formula  space group  system  method  remark  computed electronic band gap [eV]  experimental value
orthorhombic Zr2TaRh  Cmmm, No. 65  -  DFT-HSE06  -  0.00  -
SnSiO4  Cmmm  -3% biaxial strain in the (001) plane  DFT-r2SCAN  -  3.54  -
monoclinic Ti2Ge2O7  C2/m, No. 12  fixed Ti2Si2O7 cell  PBEsol+SOC  -  0.00  -
orthorhombic Ba2SnS4  Ama2, No. 40  -  DFT-PBEsol  -  2.41  -
orthorhombic RbAsH2  Imm2, No. 44  -  DFT-PBEsol  -  1.41  -
orthorhombic Sc3InN4  Cmmm, No. 65  ε_biax = +3% in the (001) plane  DFT-PBEsol  -  0.57  -
monoclinic Cs2Na2MgZnO4  C2, No. 5  -  DFT-HSE06  -  4.20  -
chalcopyrite ZnGeAs2  I-42d  +3.6% biaxial strain in the (110) plane, other dimensions held  DFT (LDA)  -  0.00  unstrained ZnGeAs2 (I-42d): band gap = 1.15 eV
cubic Pb5Si3  P-43m, No. 215  -  HSE03  -  0.00  -
tetragonal Ba4ZnAu  P4/mmm, No. 123  -  WC  -  0.00  -
trigonal Mo2CrS2Se4  P3m1, No. 156  ε_biax = -3% in the (0001) plane  DFT (LDA)  not the ground state; doubtful  0.20  -
LiRh2Sn  Fm-3m  -  DFT-HSE06  -  0.00  -
hexagonal Nb4B2SnTe  P-6m2, No. 187  under uniaxial strain of -2.4% in the [11-20] direction  DFT-HSE06  -  0.00  -
rhombohedral Al2PSb  R3m, No. 160  pressure: 1 GPa  DFT-HSE06  -  0.96  -
tetragonal Au3GaSb2  I4/mmm, No. 139  -  DFT-HSE06  -  0.00  -
orthorhombic MgSnO3  Pnma, No. 62  -  TASK  -  3.91  MgSnO3 (phase not stated): optical gap = 3.38 eV (film, direct allowed, spray-deposited from 1:1 Mg:Sn solution, annealed at 500 C, Tauc plot)
CdI2-type PdTe2  -  under uniaxial strain of -2.25% in the [0001] direction  DFT-HSE06  -  0.00  unstrained PdTe2 (P-3m1): band gap = 0 eV (a metal, no gap)
orthorhombic RuGa2  Fddd, No. 70  fixed RuAl2 cell  DFT-r2SCAN  -  0.17  unstrained RuGa2 (Fddd): optical gap = 0.85 eV (300 K, direct)
tetragonal TiNbGe  I4/mmm, No. 139  -  DFT-r2SCAN  -  0.00  -
tetragonal Co2NiAl3  P4/mmm, No. 123  -  mBEEF  -  0.00  -
trigonal LiSnP  P3m1, No. 156  -  rev-vdW-DF2  -  0.20  -
Heusler Co2MnGa  -  under uniaxial strain of +4.5% in the [111] direction  HISS  -  0.00  unstrained Co2MnGa (Fm-3m): band gap = 0 eV (a metal, no gap)
cubic Zr3CdC  Pm-3m, No. 221  -  DFT-HSE06  -  0.00  -
orthorhombic OsC4O4  Ibam, No. 72  -  rMGGAC  -  2.62  -